Simulation summary

Task: estimate the HSE06+D3 result for Sn₂MgAs₂S₂ (R3̄m).
Answer: volume 24.2 Å³/atom

Task: estimate the DFT-r2SCAN result for Zr₂ScC₃ (P3̄m1).
Answer: volume 13.0 Å³/atom

Task: estimate the r2SCAN+rVV10 result for cinnabar-type HgSe (P3₁21).
Answer: volume 26.1 Å³/atom
In the lab, HgSe (F-43m) shows a volume of 28.15 Å³/atom (diffraction).

Q: What does r2SCAN+rVV10 give for SiTe (R3m)?
A: The volume is 24.7 Å³/atom.

Q: What does DFT-r2SCAN give for SnAu₂Th (Fm3̄m)?
A: The volume is 23.0 Å³/atom.

Q: What does DFT-r2SCAN give for Ni₃Sb (I4/mmm)?
A: The volume is 12.6 Å³/atom.
Experiment gives Ni3Sb (Pmmn) a volume of 13.02 Å³/atom (diffraction).

Task: estimate the DFT-r2SCAN result for Hf₇C₅Cl₄ (P3̄m1).
Answer: volume 16.1 Å³/atom

Task: estimate the DFT-r2SCAN result for CaTiWFeCoAs3 (P3m1).
Answer: volume 17.2 Å³/atom

Q: What does DFT-r2SCAN give for Ru₄Zr₃Sc (Pmm2)?
A: The volume is 17.6 Å³/atom.

Task: estimate the r2SCAN+rVV10 result for Li4La5Se7 (P-3m1).
Answer: volume 24.4 Å³/atom

Q: What does DFT-r2SCAN give for SiB₄O₈ (Pba2)?
A: The volume is 9.0 Å³/atom.

Task: estimate the DFT-r2SCAN result for Tl₄Os₇Pr₂₃ (P6₃mc).
Answer: volume 29.5 Å³/atom

Task: estimate the DFT-HSE06 result for BaLaNb2O3N3 (Pc).
Answer: volume 13.8 Å³/atom

Q: What does r2SCAN+rVV10 give for CrCuS₂ (P6₃mc)?
A: The volume is 16.1 Å³/atom.
Experiment gives CrCuS2 (R3m) a volume of 16.35 Å³/atom (diffraction).

Task: estimate the DFT-r2SCAN result for SnSr₂O₄ (Pbam).
Answer: volume 14.8 Å³/atom

Task: estimate the DFT-PBEsol result for BiBaSb (P6̄m2).
Answer: volume 36.0 Å³/atom